Computed values

formula, space group, case, functional, remark, result, measured
MnS, Fm-3m, -, HSEsol, not the ground state, maximum local spin moment 4.481 Bohr magnetons, "ordered moment = 5 μB (α, for Mn, low temperature, neutron diffraction)"
Pd3Nb2Se8, Pbam, "+2% biaxial strain in the (001) plane, other dimensions held", DFT-PBEsol, -, total energy per atom referenced to zero strain 1.995 meV per atom; average in-plane stress (tensile positive) 0.780 GPa, -
SnSTe, P-3m1, -, PBE+D3(BJ), -, average DOS within approximately ±0.2 eV of the Fermi level 0.410 states/eV per atom, -
PtS, P42/mmc, +1.5% biaxial strain in the (100) plane, rev-vdW-DF2, without LO-TO splitting, maximum zone-center phonon frequency (no LO-TO splitting) 447 cm^-1, -
SnSiO4, Cmmm, "+1.5% biaxial strain in the (001) plane, other dimensions held", DFT-PBEsol, -, computed VBM–CBM gap 1.72 eV, -
black As, -, at 2 GPa, PBE+D3(BJ), -, average DOS within approximately ±0.4 eV of the Fermi level 0.148 states/eV per atom, -
Sr2RuSnO6, I4/m, +2.4% uniaxial strain along [100], DFT-PBE, not the ground state, c-axis lattice parameter 8.150 Å; mass density 6.113 g/cm³; mean distance to the closest neighbouring atom 2.135 Å; shortest O–neighbor distance in the first coordination shell 1.969 Å; longest O–neighbour distance in the first coordination sphere 2.106 Å; mean lateral strain ε_lat -0.661 %, -
α-quartz SiO2, P3221, -, PBE+D4, doubtful: the differences between the cells may be largely numerical noise or rounding, direction-averaged hole mass mh (harmonic mean) 3.266 m₀, -
rock-salt PbSe, Fm-3m, -, PET-OMat-S (machine-learned potential), -, average volume per atom 30.0 Å³/atom, "volume = 28.67 Å³/atom (298 K, diffraction)"
Ti2TaMoSe8, Pmm2, -2.4% biaxial strain in the (010) plane, DFT-PBEsol, -, average DOS within approximately ±0.4 eV of the Fermi level 0.503 states/eV per atom, -
rutile TiO2, P42/mnm, +2% uniaxial strain along [001], DFT-PBEsol, -, lattice parameter along the a axis 4.563 Å; c-axis lattice parameter 3.001 Å; mass density 4.244 g/cm³; mean distance to the closest neighbouring atom 1.960 Å; shortest Ti–neighbor distance in the first coordination shell 1.960 Å; longest Ti–neighbour distance in the first coordination sphere 1.966 Å, "unstrained TiO2 (rutile, P42/mnm): a = 4.58, c = 2.95 Å, density = 4.25 g/cm³"
ordered SrHf0.5Zr0.5O3, Amm2, -, DFT-PBEsol, -, CBM effective mass 0.66 m₀, -